Formula, Space group, Case, Functional, Remark, Result, expt.
Al5B2P7, Imm2, -, GGA-PBE, doubtful: it includes the strain energy of another functional's geometry, E_f -0.41 eV per atom, -
orthorhombic Fe2CoNi5, No. 47, -, EAM (force field), without LO-TO splitting, top zone-centre optical mode 311 1/cm, -
ScInBN3, P3m1, -, PBE0, -, theoretical minimum direct band gap 3.313 eV, -
tetragonal sodium orthovanadate, No. 121, -, r²SCAN0, -, theoretical minimum direct band gap 6.794 eV, -
orthorhombic In2Ga2P3As, No. 25, "ε_[100] = +2%, uniaxial", GGA-PBEsol, -, volume per atom 23.5 Å³/atom, -
hexagonal cadmium sulfide, No. 187, -, DFT-LDA, -, volume per atom 19.8 Å³/atom, CdS (F-43m): volume 24.81 Å³/atom (diffraction)
ZnSiTe3, -, free-standing 2D crystal, revPBE, doubtful: it includes the strain energy of another functional's geometry, E_f 0.00 eV per atom, -
orthorhombic SnPbZrNbO6, No. 44, "ε_[100] = -1.5%, uniaxial", GGA-PBEsol, -, volume per atom 13.8 Å³/atom, -
rhombohedral Li2CdZnF6, No. 146, biaxially strained by -0.5% in the (11-20) plane, GGA-PBEsol, -, c lattice constant 14.02 Å; density ρ 4.596 g/cm3; avg. NN distance r_NN 1.968 Å; shortest Li–neighbor distance in the first coordination shell 1.917 Å; longest center-to-vertex distance in the Li coordination polyhedron 2.185 Å; perpendicular strain ε_⊥ along the (11-20) normal 0.376 %, -
ZrSnS4, P3m1, +1.5% shear strain between [1-100] and [0001], DFT-LDA, -, strain-induced change in total energy 0.140 meV per atom; shearing stress (τ) 0.139 GPa, -
orthorhombic Ti2TaNbAl12, No. 47, "ε_[100] = -1%, uniaxial", GGA-PBEsol, -, volume per atom 15.5 Å³/atom, -
monoclinic Co4HfZrSi4, No. 12, under +1.8% shear between [001] and [010], GGA-PBE, -, avg. NN distance r_NN 2.362 Å; shortest Hf–neighbor distance in the first coordination shell 2.867 Å; longest center-to-vertex distance in the Hf coordination polyhedron 3.051 Å, -
LaAlSc2O6, P-3m1, -, r²SCAN, -, electron band mass 0.86 m_0, -
GeBi2Se2Te2, I-4m2, -, PET-OMAD-S (machine-learned potential), -, lowest optical-branch frequency at the BZ center (negative for an imaginary mode) -113.3 1/cm, -
cubic Mg3SbH3, No. 221, -, DFT-LDA, -, E_f 0.14 eV per atom, -
monoclinic gallium monoiodide, No. 12, -, LDA (VWN), -, theoretical E_g 0.91 eV, -